Y2SnN2 (I4/mmm) by AM05 -> density of states within about 0.2 eV of the Fermi level 0.159 states/eV per atom
CdInPSe (R3m) by HSE06 hybrid DFT -> calculated band gap 1.33 eV
SiSe2 (Ibam) by HISS (remark: without LO-TO splitting) -> highest zone-center phonon 523 cm-1 [lab value: SiSe2 (bulk chain structure of edge-sharing tetrahedra, Ibam): highest zone-centre phonon = 515 cm⁻¹ (Raman)]
Sn4SiGe3 (Cm) by DFT (PBEsol) -> volume 28.1 Å³/atom
Ir3WO8 (Immm) by HSE06 hybrid DFT -> volume 10.8 Å³/atom
BaMgPd2Zn (I-4m2) by r2SCAN meta-GGA -> formation energy -0.55 eV/atom
RbIrS2 (R-3m), on the lattice of KIrS2 by HSE06 hybrid DFT -> calculated smallest direct gap 2.524 eV
VRh2Ir (Ama2) by PET-OMat-S (machine-learned potential) -> bulk modulus 267 GPa